First-principles data

We ran GGA-PBEsol on Mg2Hg2Se3Te (space group R3m) (-2% biaxial strain in the (11-20) plane) and found that its energy relative to the unstrained cell is 4.761 meV/atom and its mean in-plane stress, positive in tension is -1.306 GPa. We ran r²SCAN on Au2InGaS4 (space group I-4) (remark: without LO-TO splitting) and found that its highest zone-center phonon is 336 cm⁻¹. When Sr2TaNbF14 (space group Pm) (+0.75% biaxial strain in the (001) plane) is calculated with GGA-PBEsol, the volume is 13.2 Å³ per atom. When Ga3B2Sb5 (space group Imm2) is calculated with PET-MAD-S 1.6+D3(BJ) (machine-learned potential), the formation energy is 0.08 eV per atom. We ran PET-OMat-S (machine-learned potential) on kesterite Ag2ZnSiS4 and found that its formation energy is -0.51 eV per atom. We ran GGA-PBEsol on TiIrCuGa (space group F-43m) (remark: without LO-TO splitting) and found that its highest zone-center phonon is 246 cm⁻¹. We ran rVV10 on YHBr2 (space group P63/mmc) and found that its electron effective mass is 0.95 electron masses. When InGaCdO4 (space group R3m) (on the lattice of InGaZnO4) is calculated with HSE, the computed band gap is 2.69 eV. We ran r²SCAN on MoNbCu3Al3 (space group P4mm) and found that its phonon-limited resistivity at 300 K is 72.5 μΩ cm. We ran DD-RSH-CAM+SOC on ZrSnSSe3 (space group P3m1) (at 1.5 GPa) and found that its computed band gap is 1.03 eV. When MgAlPSe (space group R3m) is calculated with PET-OMat-S (machine-learned potential), the lowest optical phonon at the zone centre (negative if imaginary) is 75.60 cm⁻¹. We ran M06-HF on phosphorus (P) (space group R-3m) and found that its computed band gap is 7.26 eV. Measurements on P (black phosphorus (orthorhombic, layered), Cmce) find a band gap of 0.28 eV (12 K, FTIR reflectivity). We ran HSE on α-cadmium sulfate and found that its computed smallest direct gap is 5.449 eV. When Co2AlSi (space group P4/mmm) is calculated with HSE, the volume is 10.8 Å³ per atom. We ran LDA on Li2CdI4 (space group P-42m) (-1.2% biaxial strain in the (001) plane) and found that its lowest optical phonon at the zone centre (negative if imaginary) is 37.54 cm⁻¹, its mean electronic relative permittivity is 4.223, its long-wavelength refractive index (mean over directions) is 2.055 and its birefringence (extraordinary less ordinary index) is -0.018. We ran LDA on RhNi2Co3 (space group P4/mmm) and found that its magnetic moment is 1.13 μB per atom. We ran GGA-PBEsol on MgWPt2 (space group P4/mmm) (remark: without LO-TO splitting) and found that its highest zone-center phonon is 282 cm⁻¹. We ran HISS on Mg2Si (space group Fm-3m) (remark: without LO-TO splitting) and found that its highest zone-center phonon is 285 cm⁻¹. As measured, it has a highest zone-centre phonon of 267 cm⁻¹ (at 300 K). We ran r²SCAN on GeS2 (space group I-42d) and found that its volume is 24.2 Å³ per atom. In experiments on GeS2 (I-42d), the volume is 22.88 Å³/atom (diffraction). We ran GGA-PBEsol on delafossite PdCoO2 (space group R-3m) (+1.2% biaxial strain in the (0001) plane) and found that its volume is 10.3 Å³ per atom. When Sn7S5Se2 (space group R-3m) is calculated with PET-OMAD-S (machine-learned potential), the bulk modulus is 58 GPa. We ran MACE-MPA-0 (machine-learned potential) on LaLuTa2O8 (space group C2) (remark: without LO-TO splitting) and found that its highest zone-center phonon is 785 cm⁻¹. When ScTlSSe (space group P-6m2) is calculated with r²SCAN, the hole mass (harmonic mean over directions) is 0.313 m_e. We ran BEEF-vdW on RbAgBr2 (space group R-3m) and found that its computed band gap is 2.39 eV. We ran r²SCAN on In4N3As (space group P3m1) (-3.6% uniaxial strain along [0001]) and found that its lattice constant a is 3.730 Å, its lattice constant c is 11.95 Å, its density is 6.647 g/cm³, its mean distance to the nearest neighbour is 2.206 Å and its mean transverse strain is 1.113 %. We ran GGA-PBEsol on Fe4ZrSi3 (space group P4/mmm) and found that its density of states within about 0.2 eV of the Fermi level is 0.365 states/eV per atom, its shear modulus (Hill average) is 122.0 GPa, its Young's modulus (Hill average) is 312.3 GPa, its elastic constant C11 is 396.2 GPa, its elastic constant C12 is 159.5 GPa and its elastic constant C13 is 160.4 GPa. When CsPbIrH6 (space group P3m1) is calculated with PET-OMAD-S (machine-learned potential) (remark: without LO-TO splitting), the highest zone-center phonon is 2013 cm⁻¹. When AgGaCl3Br (space group P1) (+1% uniaxial strain along [100]) is calculated with HSE, the volume is 33.7 Å³ per atom. We ran r²SCAN on chalcopyrite beryllium silicon nitride (at 5 GPa) and found that its computed band gap is 4.22 eV. We ran GGA-PBEsol on Na2SrPbBr6 (space group R3) and found that its formation energy is -1.65 eV per atom. When TiRuNiAl (space group F-43m) (on the lattice of TiFeNiAl) is calculated with r2SCAN+rVV10, the magnetic moment is 0.11 μB per atom. We ran SevenNet-l3i5 (machine-learned potential) on HfZr2TiN2 (space group Pm) (remark: without LO-TO splitting) and found that its highest zone-center phonon is 489 cm⁻¹.